Computed values

| formula | symmetry | system | observed | theory | remark | highest optical phonon frequency at Γ [cm-1] |
|---|---|---|---|---|---|---|
| TiSiO4 | F-43m | - | - | PBEsol | without LO-TO splitting | 1071 |
| ordered Ca0.5Sr0.5ZrO3 | P4/mmm | - | - | MACE-MPA-0+D3(BJ) (machine-learned potential) | without LO-TO splitting | 819 |
| hcp Ni | P6_3/mmc | - | - | SevenNet-0 (machine-learned potential) | without LO-TO splitting | 324 |
| Cd4S3Te | P3m1 | - | - | Stillinger-Weber (force field) | without LO-TO splitting | 368 |
| TaSbO5 | Amm2 | - | - | MACE-MPA-0+D3(BJ) (machine-learned potential) | without LO-TO splitting | 874 |
| WTaN2 | Pmm2 | (010) plane strained biaxially by +3% | - | PBE | without LO-TO splitting | 540 |
| Sc2InAlO6 | R3 | - | - | PBEsol | without LO-TO splitting | 644 |
| AgMo3 | Pm-3m | - | - | PET-OMAD-S (machine-learned potential) | without LO-TO splitting | 237 |
| MgGeN2 | R-3m | (0001) plane strained biaxially by +2% | - | vdW-DF-C09 | without LO-TO splitting | 631 |
| rutile-type FeF2 | - | shear strain of +1.12% between the [110] and [001] directions | unstrained FeF2 (P42/mnm): highest zone-centre phonon = 494 cm⁻¹ (Raman) | PBE | without LO-TO splitting | 460 |
| rock-salt ScN | - | - | ScN (Fm-3m): highest zone-centre phonon = 340.7 cm⁻¹ (film, spectroscopic ellipsometry) | PBEsol | without LO-TO splitting | 307 |
| fluorite-type Ga2Pt | - | - | - | r2SCAN | without LO-TO splitting | 169 |
| Ga4Se3S | P3m1 | - | Ga4Se3S (alloy, P-6m2): highest zone-centre phonon = 324.9 cm⁻¹ (300 K, Raman scattering) | PBE+D3(BJ) | without LO-TO splitting | 333 |
| InGa2Sb3 | C2221 | - | - | MACE-MPA-0 (machine-learned potential) | without LO-TO splitting | 200 |
| zinc-blende GaP | - | - | highest zone-centre phonon = 367 cm⁻¹ (zinc blende, Raman spectroscopy) | PBE | without LO-TO splitting | 345 |
| AlGaCO | P6_3mc | same cell size and shape as InAlCO | - | PBEsol | without LO-TO splitting | 693 |